- ZnTe (space group F-43m): LDA electron effective mass 0.09 m0; vs lab value: electron mass = 0.13 m_e
- Ga2AlP3 (space group I-4m2): PBE+D3(BJ) (remark: doubtful) electron effective mass 0.34 m0
- SrAlGeH (space group P3m1), +2% biaxial strain in the (0001) plane: GLLB-SC electron effective mass 0.25 m0
- InI (space group Cmcm), at 4 GPa: LDA (remark: doubtful: the gap is so narrow that the bands may be inverted) electron effective mass 0.12 m0
- Y3LuNi4Sb4 (space group P-43m): LDA (remark: doubtful: the gap is so narrow that the bands may be inverted) electron effective mass 0.72 m0
- tetragonal LiInO2, +2% biaxial strain in the (001) plane: GLLB-SC electron effective mass 0.36 m0
- Ca3PbTe4 (space group Pm-3m): PW91 electron effective mass 0.13 m0
- perovskite KMgH3, -2.25% uniaxial strain along [111]: PBE electron effective mass 0.36 m0
- wurtzite ZnSe (space group P63mc), at 0.5 GPa: mBJ electron effective mass 0.20 m0; vs lab value: ZnSe (F-43m) at ambient pressure: electron mass = 0.17 m_e
- Ba2ZnN2 (space group I4/mmm): PBE+D4 electron effective mass 0.85 m0
- SiSe2 (space group P3221): LDA electron effective mass 0.42 m0
- Al4P3As (space group R3m): PBEsol electron effective mass 0.32 m0
- TiSi2C3 (space group I-4m2): PBE (remark: doubtful) electron effective mass 0.31 m0
- zinc-blende BP (space group F-43m), +3.38% shear strain between [110] and [001]: GFN1-xTB (tight binding) (remark: doubtful) electron effective mass 0.52 m0; vs lab value: unstrained BP (zincblende, F-43m): electron mass = 0.67 m_e (300 K)
- AgGaTe2 (space group I-42d): PBEsol (remark: doubtful: the gap is so narrow that the bands may be inverted) electron effective mass 0.03 m0
- CsAuBr3 (space group I4/mmm), on the lattice of CsAuI3: revPBE+D3(BJ) electron effective mass 0.47 m0
- MgGa2GeN4 (space group I-4): vdW-DF-cx electron effective mass 0.18 m0
- AgI (space group F-43m): r²SCAN electron effective mass 0.20 m0; vs lab value: AgI (phase not stated): electron mass = 0.53 m_e (weighted average over directions)
- α-Ga2O3: PBE electron effective mass 0.21 m0; vs lab value: Ga2O3 (alpha (corundum, rhombohedral), R-3c): electron mass = 0.297 m_e (film, in the basal plane, infrared ellipsometry)
- w-AlN, -1.5% uniaxial strain along [1-100]: r²SCAN+D3(BJ) electron effective mass 0.31 m0
- Li8Te3S (space group Pm-3m): PBEsol electron effective mass 0.34 m0
- fluorite-type SrCl2 (space group Fm-3m): r²SCAN+D3(BJ) electron effective mass 0.72 m0
- FeAs2 (space group Pnnm), -1.5% uniaxial strain along [100]: r²SCAN electron effective mass 1.45 m0
- Bi2O2Se (space group I4/mmm), +1.5% biaxial strain in the (001) plane: r²SCAN electron effective mass 0.18 m0; vs lab value: unstrained Bi2O2Se (body-centred tetragonal, I4/mmm): electron mass = 0.14 m_e (single crystal, in the basal plane, 10 K, ARPES)